Computed values

rhombohedral barium lithium copper silicide (BaLiCuSi) (R3m, no. 160) | MS-B86bl | average DOS within approximately ±0.2 eV of the Fermi level 0.331 states/eV per atom | Fermi-surface average of v_F 4.890 10⁵ m/s
rhombohedral In2B3Sb5 (R3m, no. 160) | PET-MAD-S 1.6 (machine-learned potential) (remark: without LO-TO splitting) | highest-frequency Γ mode without LO–TO splitting 607 cm-1
C11b Cr2Al (I4/mmm), +1.6% biaxial strain in the (110) plane, other dimensions held | MACE-MPA-0 (machine-learned potential) | lowest zone-center optical phonon frequency (negative if imaginary) 164.1 cm-1
trigonal In5AlP4As2 (P3m1, no. 156), +0.8% biaxial strain in the (0001) plane | LDA | theoretical minimum direct band gap 0.219 eV
monoclinic ordered Cd0.75Hg0.25SnS (Cm, no. 8), +2% uniaxial strain along [001], other dimensions held | HSE06 | average DOS within approximately ±0.4 eV of the Fermi level 0.153 states/eV per atom | E_strain 1.123 meV per atom | uniaxial normal stress (compression negative) 0.657 GPa
tetragonal Mo-Ir compound MoIr (P4/mmm, no. 123) | optB88-vdW | E_f -0.28 eV atom⁻¹
orthorhombic ordered CdS0.25Se0.75 (Pmn21, no. 31), at 1.5 GPa | HSE06 (remark: without LO-TO splitting) | highest-frequency Γ mode without LO–TO splitting 276 cm-1
orthorhombic PbCd4Te4Se (Imm2, no. 44) | WC (remark: doubtful: it includes the strain energy of another functional's geometry) | E_f -0.33 eV atom⁻¹
monoclinic Sr2YSbO6 (C2/m, no. 12) | PBEsol | Voigt–Reuss–Hill shear modulus 66.63 GPa | VRH-averaged elastic modulus E 173.1 GPa | Poisson's ratio (Voigt–Reuss–Hill average) 0.299 | longitudinal sound speed in the polycrystalline material 6.370 km s⁻¹ | S-wave velocity of the polycrystalline material 3.413 km s⁻¹
Mg2CdS2Se (Cmc21) | AM05 | conduction-band effective mass 0.22 mₑ
cubic magnesium tantalum fluoride (MgTaF6) (Fm-3m, no. 225) | PBEsol | bulk elastic modulus 80 GPa
BAl4As4Sb (I-4m2) | MS-PBEl | theoretical minimum direct band gap 0.676 eV
Sr5CaAg4Zn2 (C2/m), at 2 GPa | r2SCAN (remark: without LO-TO splitting) | highest-frequency Γ mode without LO–TO splitting 168 cm-1
monoclinic InAl3N3As (Pm, no. 6), at 8 GPa | HSE06 | lowest zone-center optical phonon frequency (negative if imaginary) 78.75 cm-1
wurtzite-derived Zn2PN3, +2% uniaxial strain along [100] | PBEsol | E_strain 3.444 meV per atom | uniaxial normal stress (compression negative) 5.309 GPa
La3YIn4S12 (Pm) | r2SCAN | mass density 4.827 g/cc | mean nearest-neighbour (NN) spacing 2.637 angstrom | unit-cell edge length a 6.616 angstrom | length of lattice vector b 9.631 angstrom | cell length c 7.287 angstrom | β (conventional cell) 90.33 degrees
hexagonal Mg-Ag compound MgAg5 (P-62m, no. 189) | r2SCAN | average DOS within approximately ±0.2 eV of the Fermi level 0.271 states/eV per atom | direction-averaged Drude plasma frequency 8.164 eV | intraband plasma frequency ω_p (E ∥ ab) 8.029 eV | c-axis unscreened plasma energy 8.426 eV | orientation-averaged ρλ product 9.793 10⁻¹⁶ Ω m² | in-plane ρ_0 × λ (⊥ c) 9.862 10⁻¹⁶ Ω m²
Ti3Zn2Ga (P4/mmm), -0.75% biaxial strain in the (001) plane | r²SCAN+SOC | volume per atom 15.2 Å^3/atom
cubic hafnium ruthenium boride (HfRu3B) (Pm-3m, no. 221) | rev-vdW-DF2 (remark: without LO-TO splitting) | highest-frequency Γ mode without LO–TO splitting 648 cm-1
trigonal Sn3SeS5 (P3m1, no. 156) | LDA | theoretical energy band gap 0.70 eV
MnSnS4 (P2/m), +4.5% shear strain between [010] and [001] | r²SCAN+rVV10 | average DOS within approximately ±0.2 eV of the Fermi level 0.045 states/eV per atom | spin polarization around the Fermi energy 34.44 % | highest spin moment of any atom 3.201 μB | E_strain 6.834 meV per atom | σ_shear 2.353 GPa
tetragonal La2SbSe (P4/mmm, no. 123) | PBEsol | lowest zone-center optical phonon frequency (negative if imaginary) 63.16 cm-1 | basal-plane resistivity due to electron-phonon scattering at room temperature 25.72 μΩ-cm | 300 K lattice-scattering resistivity along c 22.92 μΩ-cm | λ_ep 0.254 | electronic mean free path at room temperature 8.998 nm
trigonal cesium cadmium gallium chloride (CsCdGaCl6) (P312, no. 149), on the lattice of CsPbGaCl6 | r2SCAN | mean nearest-neighbour (NN) spacing 2.588 angstrom | average distance from the Cd site to its 6 nearest neighbors 2.730 angstrom
MoAs2 (P-6m2), on the lattice of CrAs2 | BEEF-vdW | average DOS within approximately ±0.2 eV of the Fermi level 0.113 states/eV per atom
tetragonal Ga3N2P (I-4m2, no. 119) | r²SCAN+D3(BJ) | E_f -0.43 eV atom⁻¹
TaRhPt (Imm2) | PBEsol+DMFT | maximum long-time d-shell magnetic moment in the paramagnetic phase 0.049 μB | largest instantaneous d-shell magnetic moment 1.237 μB | ratio of the quasiparticle effective mass to the band mass 1.048
trigonal palladium platinum silver sulfide (Pd3PtAg2S6) (P-3m1, no. 164) | r²SCAN+SOC | volume per atom 18.6 Å^3/atom
cubic Ir-Cd compound IrCd2 (Fm-3m, no. 225) | PBEsol | electron-phonon resistivity at 300 K 6.1 μΩ-cm
trigonal ZrMoCN (P31m, no. 157) | LDA | average DOS within approximately ±0.4 eV of the Fermi level 0.456 states/eV per atom
triclinic SrB2SiS6 (P1, no. 1) | MACE-MPA-0 (machine-learned potential) | E_f -0.83 eV atom⁻¹
2H-ScCuO2 (P63/mmc), -3% uniaxial strain along [1-100] | r2SCAN | volume per atom 12.5 Å^3/atom [measured: unstrained ScCuO2 (P63/mmc): volume 12.78 Å³/atom (11 K, diffraction)]
tetragonal Sc-Au compound ScAu4 (I4/m, no. 87), +2.4% uniaxial strain along [110] | HSE06 | theoretical energy band gap 0.00 eV